First-principles data

| Crystal | Space group | Functional | Average volume per atom [Å^3/atom] | lab value |
|---|---|---|---|---|
| Ba6Rh2IBr3 | C2/m | r2SCAN+rVV10 | 36.8 | - |
| Cs2Er2HfTe6 | C2/m | r2SCAN+rVV10 | 39.3 | - |
| WAcYO6 | P312 | r²SCAN | 15.5 | - |
| ordered Sr0.2Ca0.8Zn | P4/mmm | r²SCAN | 25.3 | - |
| Zr3AgS6 | R-3 | r²SCAN | 22.3 | - |
| CeH2I3 | P-1 | r2SCAN+rVV10 | 36.5 | - |
| Cu2CrTi3P6O24 | P1 | r2SCAN+U | 12.2 | - |
| AuLa2C2 | C2/c | r²SCAN | 21.9 | - |
| TiPS | Immm | r²SCAN | 15.4 | - |
| RuMgAs | P-62m | r²SCAN | 15.6 | - |
| Pd2InSe3 | P-3m1 | r²SCAN | 21.2 | - |
| Na2Cd2TeO6 | C2/m | r²SCAN | 13.7 | - |
| Bi3Mg4K | P4/mmm | r2SCAN+rVV10 | 31.5 | - |
| Pd2Si3 | P63/mmc | r²SCAN | 15.7 | - |
| Ag2Sc2La | P4/mbm | r²SCAN | 22.8 | - |
| CoZnRb2Cs4O5 | Cm | r2SCAN+U | 24.1 | - |
| CuCoHf | Cmcm | r²SCAN | 14.1 | - |
| C20H22F4I2N4O2 | P-1 | r2SCAN+rVV10 | 10.1 | - |
| Ba5Sn2Bi5 | C2/m | r2SCAN+rVV10 | 39.2 | - |
| Si | Imma | r²SCAN | 20.8 | Si (Fd-3m): volume = 20.02 Å³/atom (300 K, diffraction) |
| SnCu2Ba | P6_3/mmc | r²SCAN | 24.8 | - |
| C9H14BrCl3 | P-1 | r2SCAN+rVV10 | 10.2 | - |
| CuMg2Ca2 | Ibam | r²SCAN | 26.7 | - |
| C12H24CaCl2N6O7 | C2 | r2SCAN+rVV10 | 9.5 | - |
| GaCoTi | P-62m | r²SCAN | 13.4 | - |
| C26H32N2NiO2S4 | P-1 | r2SCAN+rVV10 | 9.5 | - |
| NaScSe2O6 | Pnma | r²SCAN | 14.3 | volume = 14.24 Å³/atom (298 K, diffraction) |
| Ti2NiAg2Se6 | P-31m | r²SCAN | 20.9 | - |
| Rh5Sc2Ge | Pbam | r²SCAN | 14.8 | - |
| YCo2Al2B | P4/mmm | r²SCAN | 14.1 | - |
| Co5RhPt6 | Immm | r²SCAN | 13.7 | - |
| PdGaSi | F-43m | r²SCAN | 16.6 | - |